Computed values

[r2SCAN meta-GGA] KGeO6I in P312: average volume per atom = 15 Å3/atom
[MACE-MPA-0 (machine-learned potential)] B19 TiPt in Pmma, +1% biaxial strain in the (001) plane: average volume per atom = 16 Å3/atom [expt.: unstrained TiPt (Pm-3m): volume = 16.26 Å³/atom (diffraction)]
[SevenNet-0 (machine-learned potential)] GdRbO2 in R-3m: average volume per atom = 20 Å3/atom [expt.: volume = 17.79 Å³/atom (diffraction)]
[r2SCAN meta-GGA] Be2Zn2SeS3 in C2: average volume per atom = 18 Å3/atom
[r2SCAN meta-GGA] Nb3C2As in P63/mmc: average volume per atom = 13 Å3/atom
[r2SCAN meta-GGA] B1 aluminum nitride, uniaxially strained by +1.6% along [111]: average volume per atom = 8 Å3/atom [expt.: unstrained AlN (P63mc): volume = 10.43 Å³/atom (diffraction)]
[HSE06 hybrid DFT] MgPd4Zn2Ga in P4/mmm: average volume per atom = 15 Å3/atom
[r2SCAN meta-GGA] GaRh3 in I4/mmm: average volume per atom = 14 Å3/atom
[DFT (PBEsol)] LaBiAl2O6 in R3: average volume per atom = 11 Å3/atom
[MACE-MPA-0 (machine-learned potential)] MgTiNi4 in F-43m: average volume per atom = 13 Å3/atom
[HSE06 hybrid DFT] Hf2MoPd in P4/mmm: average volume per atom = 18 Å3/atom
[PET-OMAD-S (machine-learned potential)] SnSi2 in Imma, at 0.5 GPa: average volume per atom = 24 Å3/atom
[r2SCAN meta-GGA] MnGa4 in Im-3m, biaxially strained by +1% in the (111) plane: average volume per atom = 18 Å3/atom
[r2SCAN meta-GGA] Cu4MnSe4 in I-42m, at 4 GPa: average volume per atom = 18 Å3/atom
[r2SCAN meta-GGA] Rb2YScSe3S in Pm: average volume per atom = 28 Å3/atom
[r2SCAN+D3(BJ)-ATM] AuAg2 in C2/m: average volume per atom = 17 Å3/atom